formula; symmetry; system; measured; functional; remark; result
rhombohedral RbCeSe2; R-3m; -; -; r2SCAN+rVV10; -; formation energy per atom -2.0 eV atom⁻¹
tetragonal RbMnF4; P4/mmm; -; RbMnF4 (P21/c): volume 15.33 Å³/atom (293 K, diffraction); PBE; -; atomic volume 17 Å³/atom
triclinic NaLuSi2O4(OH)4; P1; -; -; r2SCAN+rVV10; -; formation energy per atom -2.4 eV atom⁻¹
Pa3Sb4; I-43d; -; -; PBEsol; -; atomic volume 26 Å³/atom
rhombohedral CaSb2F12; R-3; -; -; r2SCAN+rVV10; -; atomic volume 14 Å³/atom
triclinic (SBrF2)(BF4); P-1; -; -; r2SCAN+D4; -; magnetic moment per atom 0.0 μB/atom
tetragonal ordered W0.5Mo0.5F3; P4/mmm; transition: Néel; -; r2SCAN+U fit to orders, Monte Carlo; -; Néel point from a spin-model fit to magnetic orders 291 K
Na2PdC2; Immm; -; -; r2SCAN; -; atomic volume 19 Å³/atom
trigonal chromium selenide bromide; P3m1; -; -; PBE; -; magnetic moment per atom 1.0 μB/atom
monoclinic Tl2ZnI4; P2_1; -; -; PBE; -; "theoretical density 5.37 g/cm³; E_hull (compound itself excluded from the hull) -1 meV/atom; cohesion energy 2.14 eV atom⁻¹"
thiospinel Co2FeS4; -; -; -; r2SCAN; the magnetic order is undecided; magnetic moment per atom 0.0 μB/atom
monoclinic molybdenum(V) chloride; C2/m; -; MoCl5 (NbCl5 type, C2/m): formation enthalpy -530 kJ/mol, or -0.916 eV/atom; PBE; -; formation energy per atom -0.9 eV atom⁻¹
rhombohedral CuCr2VO6; R3; -; -; HSE06; -; electronic band gap at the HSE06 level 1.63 eV
hexagonal Cs2SnGe3O9; P6_3/m; -; -; r2SCAN; -; formation energy per atom -1.9 eV atom⁻¹
Rb2SF6; C2/m; -; -; diffusion Monte Carlo on cohesion (with LDA's fixed nodes); -; E_coh (DMC) 3.27 eV atom⁻¹
TmCo3B2; P6/mmm; -; -; PBE; -; compression modulus 214 GPa
cubic iron diselenide; Pa-3; temperature: 300; -; Boltzmann equation in PET-MAD, on a structure that the potential relaxed and DFT didn't; -; "off-diagonal fraction κ_OD/κ_L at 300 K (phonon Boltzmann transport, MLFF) 2 %; fractional four-phonon scattering rate Γ_4/Γ_tot of heat-carrying phonons at 300 K from the Boltzmann transport equation (BTE) using an ML interatomic potential 5 %; Λ_50 at 300 K (phonon BTE, MLIP) 40.3 nm"
trigonal KAsTeO6; P312; -; -; r2SCANh; -; calculated band gap 4.8 eV
hexagonal TiTaVB6; P-6m2; -; -; r2SCAN; -; compression modulus 290 GPa
triclinic Cr3V5O16; P1; -; -; r2SCAN+U; -; magnetic moment per atom 0.5 μB/atom
orthorhombic NaPrTc2O6; Pmn2_1; -; -; r2SCAN; 4f levels left out; calculated band gap 1.4 eV
monoclinic chromium dibromide; P2_1/c; -; -; r2SCAN+rVV10; -; magnetic moment per atom 0.0 μB/atom
orthorhombic vanadium trichloride; Fddd; -; VCl3 (R-3): density 2.82 g/cm³ (293 K, pyknometry), cohesive energy 3.76 eV per atom (heats of formation); PBE; -; "theoretical density 2.55 g/cm³; E_hull (compound itself excluded from the hull) 13 meV/atom; cohesion energy 3.70 eV atom⁻¹; DOS at E_F 1.08 per eV per atom"
orthorhombic Tl5Pd2F13; Cmmm; -; -; HSE06; -; calculated E_g^dir 2.29 eV
trigonal zinc aluminum sulfide; P3m1; -; ZnAl2S4 (Fd-3m): band gap 3.5 eV (single crystal, 300 K, optical absorption edge); r2SCAN; -; calculated band gap 0.7 eV
monoclinic Cs2TaBr4F2; C2/m; -; -; r2SCAN+rVV10; -; "maximum atomic magnetic moment μ_max 0.33 Bohr magnetons; spontaneous magnetization 0.00 T; FM stabilisation energy against the most favourable competing order -4 meV per magnetic atom"
hexagonal EuPt2Sb; P6_3/mmc; -; -; r2SCAN; -; formation energy per atom -0.8 eV atom⁻¹
TeO2; P-421m; -; "TeO2 (P41212): Young's modulus 45 GPa; TeO2 (tetragonal, P41212): shear modulus 20.42 GPa (293 K, Hill average from single-crystal constants, ultrasonic pulse)"; r2SCAN+rVV10; -; "shear modulus 24.6 GPa; modulus of elasticity in tension 61.8 GPa"
hexagonal U2Al3C4; P6_3/mmc; -; -; r2SCAN; -; "maximum atomic magnetic moment μ_max 1.55 Bohr magnetons; spontaneous magnetization 0.00 T; magnitude of the spin polarization at the Fermi level 0.0 %; FM stabilisation energy against the most favourable competing order -47 meV per magnetic atom"
hexagonal GdNi3Sn2; P6/mmm; -; -; r2SCAN; -; compression modulus 117 GPa
LiLa2AsO6; R-3; -; -; r2SCAN; -; "theoretical density 6.63 g/cm³; cohesion energy 5.78 eV atom⁻¹"
cubic Rb2BaMgBr6; Fm-3m; -; -; r2SCAN; -; electronic dielectric permittivity ε_el (r2SCAN meta-GGA) 2.79